## L12 PdCo3
PBEsol results
magnetic moment: 1.38 μ_B/atom

## PtFe (P4/mmm)
PBE results
magnetic moment: 1.44 μ_B/atom
experiment: Fe0.5Pt0.5 (alloy, Fm-3m): saturation moment per atom 1.48 μB (4.2 K, magnetization)

## rhombohedral RuCo3Si4 (R3), -1% (0001) biaxial strain
LDA results
magnetic moment: 0.06 μ_B/atom

## MnGaSe2Br (P2/m)
LDA results
remark: not the ground state
magnetic moment: 0.90 μ_B/atom

## tetragonal GdCuAl3 (I4mm)
PW91 results
magnetic moment: 1.40 μ_B/atom

## VS2, 2D form
PBE results
magnetic moment: 0.32 μ_B/atom

## cubic Zn2MnSi (Fm-3m), at 12 GPa
r2SCAN results
magnetic moment: 0.94 μ_B/atom

## CoNiSbI (P3m1)
LDA results
magnetic moment: 0.59 μ_B/atom

## Co5Pd (Cm), spins ferromagnetic
PBEsol results
magnetic moment: 1.44 μ_B/atom

## monoclinic Na3LiNiO3 (Cc)
r2SCAN results
magnetic moment: 0.25 μ_B/atom

## monoclinic MnFePd3Co3 (P2/m)
PBEsol results
magnetic moment: 1.54 μ_B/atom

## tetragonal Cu2MnSnTe4 (I-42m)
PBEsol results
magnetic moment: 0.56 μ_B/atom

## rhombohedral MnSnSe3 (R3), uniaxial strain ∥ [0001]: +2%
PBE results
magnetic moment: 0.70 μ_B/atom

## cubic TiCo2Mn (Fm-3m)
LDA results
magnetic moment: 1.20 μ_B/atom

## tetragonal Ba2TaRuO6 (P4/mmm)
LDA results
magnetic moment: 0.06 μ_B/atom

## monoclinic WMn2P12 (C2/c)
PBE results
magnetic moment: 0.00 μ_B/atom

## Nb3CrCo2B (Fd-3m)
PBE results
magnetic moment: 0.00 μ_B/atom

## orthorhombic CoPd2Ni (Pmm2)
PBE results
magnetic moment: 0.80 μ_B/atom

## CsKMn2F8 (P4/n)
PBE+U results
magnetic moment: 0.67 μ_B/atom

## orthorhombic Lu3CoO6 (Cmc21)
PBE+U results
magnetic moment: 0.40 μ_B/atom

## orthorhombic Co2PtNi5 (Cmmm)
PBEsol results
magnetic moment: 0.88 μ_B/atom

## tetragonal BaYAgCuO5 (P4mm), +0.5% (001) biaxial strain
PBE results
remark: doubtful
magnetic moment: 0.06 μ_B/atom

## GdYSb2 (R-3m)
PBEsol+U results
magnetic moment: 1.75 μ_B/atom

## FeBr2, 2D form, +1% in-plane biaxial strain
LDA results
magnetic moment: 1.33 μ_B/atom